Calculated properties

Within r²SCAN, hexagonal CeCoP [P63/mmc, #194] is found to have a net moment of 0.03 μB/atom.
Within rev-vdW-DF2, hexagonal YHCl2 [P63/mmc, #194] is found to have a calculated excess of a free layer's least direct gap over its band gap of 0.09 eV, a depth of a free layer's highest filled level below the vacuum's of 7.50 eV, a step in the vacuum level across a free layer of 0.00 eV, a calculated excess of a free layer's band gap over the crystal's of 0.34 eV and a net moment of a free layer of 0 μB per nm².
h-ScRuSi was studied in r²SCAN, where its shear modulus equals 109 GPa and its Young's modulus equals 269 GPa.
Within r2SCAN+U, orthorhombic Cs2NiO3 [Cmcm, #63] (remark: the magnetic order is undecided) is found to have a largest atomic moment of 1.96 μB, a magnetisation of 0.00 T and a lead of parallel spins over the best other order of -1 meV per magnetic atom.
tetragonal TlTiF4 [P4/mmm, #123] was studied in r²SCAN, where its largest atomic moment equals 0.68 μB, its magnetisation equals 0.00 T and its lead of parallel spins over the best other order equals -32 meV per magnetic atom.
Within PBE, tetragonal LaZnSbO [P4/nmm, #129] is found to have an energy of formation of -1.75 eV/atom.
rhombohedral VMoF6 [R-3, #148] was studied in r2SCAN+rVV10, where its density equals 4.31 g/cm³, its energy above competing phases equals -8 meV/atom and its cohesive energy equals 4.99 eV/atom.
Within r2SCAN+U, orthorhombic Ca2Fe2O5 [Cmce, #64] is found to have an energy of formation of -2.41 eV/atom. Experimentally, Ca2Fe2O5 (Pnma) has a formation enthalpy of -2140 kJ/mol, or -2.46 eV/atom (298 K, thermochemical tables).